| Formula | Space group | Case | Functional | Remark | net magnetization [μB/atom] | observed |
|---|---|---|---|---|---|---|
| lithium vanadium fluoride (LiVF4) | #109 | +3.6% biaxial strain in the (100) plane | DFT-PBEsol | - | 0.33 | - |
| Fe-Co-Mn-Ni compound FeCoMnNi | #47 | +1% uniaxial strain along [100] | DFT-PBEsol | - | 1.05 | unstrained FeCoMnNi (fcc, Fm-3m): saturation moment per atom 0.19 μB (as-cast, not at 0 K) |
| CoMn | R-3m | on the lattice of CoAl | DFT-PBEsol | - | 1.92 | - |
| Fe2CoNi | P4/mmm | - | DFT-PBEsol | - | 1.78 | - |
| EuClI | #62 | - | PBE+U | - | 2.33 | - |
| Fe2Co2Pt | I4mm | - | rSCAN | - | 1.93 | - |
| WTi2VO8 | Cmm2 | - | DFT-PBEsol | - | 0.20 | - |
| vanadium(III) oxyfluoride | #148 | - | revTPSS | - | 0.67 | - |
| hafnium cobalt nickel silicide (Hf2CoNi3Si4) | #21 | +1.5% biaxial strain in the (001) plane | DFT-PBE | - | 0.09 | - |
| Fe3C | Pnma | - | DFT (LDA) | - | 1.35 | saturation moment per atom 1.2 μB (cementite, 291 K, average per Fe atom at 18 C) |
| Mn-Ni-Sn compound Mn3Ni3Sn2 | #38 | -2.4% biaxial strain in the (001) plane | vdW-DF-C09 | - | 0.81 | unstrained Ni1.5Mn1.5Sn (alloy, Fm-3m): saturation moment per atom 1 μB (3 K, SQUID M(H) extrapolated from 7 T to zero field) |
| Fe-Co-Ni compound Fe8Co7Ni | #123 | +0.5% biaxial strain in the (001) plane | WC | - | 2.23 | - |
| MnAu2 | I4/mmm | - | WC | - | 1.32 | saturation moment per atom 1.13 μB (tetragonal, in a saturating field, field-induced ferromagnetic state, fields up to 300 kOe, pulsed-field magnetization) |
| iron carbide (Fe3C2) | #139 | - | DFT-PBE | - | 0.83 | - |
| tantalum chromium molybdenum carbide (TaCrMoC3) | #156 | - | PW91 | - | 0.29 | - |
| Co2SiO4 | Fd-3m | +0.5% biaxial strain in the (001) plane | DFT-PBE | - | 0.86 | - |
| Fe-Co-Pt-Ni compound Fe6Co6PtNi | #99 | - | DFT-PBE | - | 2.01 | - |
| rubidium copper vanadium nitride (RbCuVN2) | #115 | - | DFT-PBE | - | 0.19 | - |
| Mn2PCl | #166 | - | PBE+U | - | 0.00 | - |
| nickel vanadium antimonide (Ni2VSb) | #225 | - | DFT-r2SCAN | - | 0.54 | - |
| Th-Co-Sn compound ThCo2Sn2 | #129 | spins alternating (110) planes | rVV10 | - | 0.12 | - |
| GdCu5Sn | Pnma | - | PBE+U | - | 0.00 | - |
| titanium vanadium tin selenide (Ti2VSnSe8) | #164 | -3.6% biaxial strain in the (0001) plane | DFT (LDA) | - | 0.05 | - |
| RuCoNi | C2/m | +1.5% uniaxial strain along [010] | DFT-r2SCAN | - | 1.02 | - |
| GdRh3B | Pm-3m | +1.5% shear strain between [110] and [001] | DFT-PBEsol | - | 1.40 | unstrained GdRh3B (cubic perovskite, Pm-3m): saturation moment per atom 1.384 μB (powder, in a saturating field, SQUID magnetometry) |
| lithium iron fluoride (LiFeF4) | #141 | - | mBJ | not the ground state | 0.83 | - |
| potassium tetrafluoromanganate(II) | #139 | -1.5% uniaxial strain along [110] | PBEsol+U | - | 0.00 | - |
| chromium(III) selenide | #148 | on the lattice of Cr2S3 | DFT (LDA) | - | 0.17 | - |
| niobium molybdenum chromium nitride (NbMo2CrN4) | #10 | +1.5% biaxial strain in the (100) plane | DFT (LDA) | - | 0.00 | - |
| Mn-Pt-Ni compound Mn2PtNi5 | #47 | +1% uniaxial strain along [100] | DFT-PBEsol | - | 1.16 | - |
| MnFeNi6 | P4/mmm | +1% biaxial strain in the (001) plane, other dimensions held | DFT-PBEsol | - | 1.23 | - |
| vanadium niobium oxide (VNbO4) | #44 | - | DFT-PBE | - | 0.33 | - |